## HfSiC₂ (space group R3m), -1% uniaxial deformation along [0001]
r²SCAN results
remark: doubtful
hole effective mass mh* harmonically averaged over directions: 1.079 m0

## Zr₂HfC₃ (space group P-3m1)
PBE results
computed band gap: 0.00 eV

## cubic BAs (space group F-43m), +1.2% (001) biaxial strain
GW (G₀W₀@PBE) results
computed band gap: 1.52 eV
measured: unstrained BAs (cubic (zinc blende), F-43m): band gap = 1.82 eV (single crystal, 300 K, UV-visible absorption)

## zinc-blende AlSb, +2.25% uniaxial deformation along [111], cell otherwise fixed
HSE06@PBE results
computed lowest direct bandgap: 1.972 eV
measured: unstrained AlSb (F-43m): smallest direct gap = 2.3 eV

## CsBrF₆ (space group R-3)
PBEsol results
remark: doubtful
conduction-band effective mass: 3.07 m0

## α-CoNaO₂, +1% biaxial strain in (0001), no Poisson relaxation
mBJ results
remark: doubtful
hole effective mass mh* harmonically averaged over directions: 3.735 m0

## B1 LaTe, -1.5% (111) biaxial strain
PBE results
remark: without LO-TO splitting
top zone-centre optical mode: 147 1/cm

## Pb2TeSe (space group P4/mmm)
PBE results
Voigt–Reuss–Hill shear modulus: 24.89 GPa
modulus of elasticity (Hill average): 62.39 GPa
Voigt-Reuss-Hill Poisson ratio ν_VRH: 0.254
longitudinal sound velocity vl (polycrystalline): 3.097 km/s
isotropic aggregate VS: 1.780 km/s
elastic Debye temperature θD: 183.8 K

## alpha-MgH₂ (space group P4₂/mnm), +1% uniaxial deformation along [110]
PBEsol on HSE06 bands + SOC results
spherically averaged electron mobility μn (300 K): 293.6 cm² V⁻¹ s⁻¹
electron mobility parallel to the applied stress at room temperature: 352.1 cm² V⁻¹ s⁻¹
average electron mobility perpendicular to the stress at room temperature: 264.3 cm² V⁻¹ s⁻¹

## NbRuN₂ (space group P-6m2)
AM05 results
volume: 10.3 Å³ per atom

## B6P (space group R-3m)
PBEsol results
computed band gap: 2.39 eV
measured: band gap = 3.35 eV

## 3C-SiC (space group F-43m), at 8 GPa
rev-vdW-DF2 results
volume: 10.1 Å³ per atom
measured: SiC (F-43m) at ambient pressure: volume = 10.35 Å³/atom (diffraction)

## ScBaGeH (space group P3m1), lattice parameters set to BaAlGeH values
B3LYP results
computed lowest direct bandgap: 2.307 eV

## WTiGe (space group R3m)
PBE results
DOS near EF (about ±0.2 eV): 1.006 states/eV per atom
average vF: 2.973 10⁵ m/s

## AlScN₂ (space group R-3m)
PBEsol results
remark: without LO-TO splitting
top zone-centre optical mode: 682 1/cm

## Be2C (space group Fm-3m), +1.6% biaxial strain in the (001) plane
PBEsol results
bulk modulus: 186 GPa